Calculations on Sb2Te3 (Pnma) with PET-OMAD-S+D3(BJ) (machine-learned potential) yield an average volume per atom of 29.3 Å³/atom. In experiments on Sb2Te3 (R-3m), the volume is 31.97 Å³/atom (302 K, diffraction).

Calculations on Ni3Sn2Sb2 (C2/m) (+2% (001) biaxial strain) with DFT-PBE yield an average volume per atom of 19.1 Å³/atom.

With DFT-PBE, we obtain for Ba2TiSnO6 (P4mm) (+1% (001) biaxial strain) an average volume per atom of 14.1 Å³/atom.

With DFT-PBE, we obtain for BaTiO3 (Amm2) an average volume per atom of 13.4 Å³/atom. Experiment gives it a volume of 12.87 Å³/atom (diffraction).

Calculations on Na2Pt (P6_3/mmc) with DFT-PBEsol yield an average volume per atom of 20.7 Å³/atom.

With DFT-r2SCAN, we obtain for HfNbTi2O8 (Pmmm) (-1% biaxial strain in the (001) plane) an average volume per atom of 11.1 Å³/atom.

With DFT-PBE, we obtain for TaTiSi2 (Cmmm) an average volume per atom of 15.3 Å³/atom.

With DFT-PBE, we obtain for ZrTi5N6 (C2/m) (-2% (001) biaxial strain) an average volume per atom of 9.8 Å³/atom.

Calculations on GeSc2Se2Te2 (R-3m) (at p = 4 GPa) with PBE+D3(BJ) yield an average volume per atom of 24.3 Å³/atom.

With PET-OMAD-S (machine-learned potential), we obtain for Mg2CdO3 (C2/m) an average volume per atom of 10.7 Å³/atom.

With DFT-PBE, we obtain for YSbO4 (Cmmm) (at p = 7.5 GPa) an average volume per atom of 13.0 Å³/atom.

Calculations on Ta2WRu9 (P4/mmm) (-0.5% (001) biaxial strain) with DFT-PBEsol yield an average volume per atom of 14.1 Å³/atom.

With DFT-PBE, we obtain for FePd (Pm-3m) (remark: not the ground state) an average volume per atom of 14.2 Å³/atom.

Calculations on Ca2P (R-3m) (-1% biaxial strain in the (0001) plane) with DFT (LDA) yield an average volume per atom of 32.0 Å³/atom.

Calculations on rock-salt ZrN (Fm-3m) with DFT-PBE yield an average volume per atom of 12.2 Å³/atom. Experimentally, ZrN (Fm-3m) has a volume of 11.99 Å³/atom (diffraction).

Calculations on Ba2RuSnO6 (P4/mmm) with MACE-MPA-0 (machine-learned potential) yield an average volume per atom of 14.1 Å³/atom.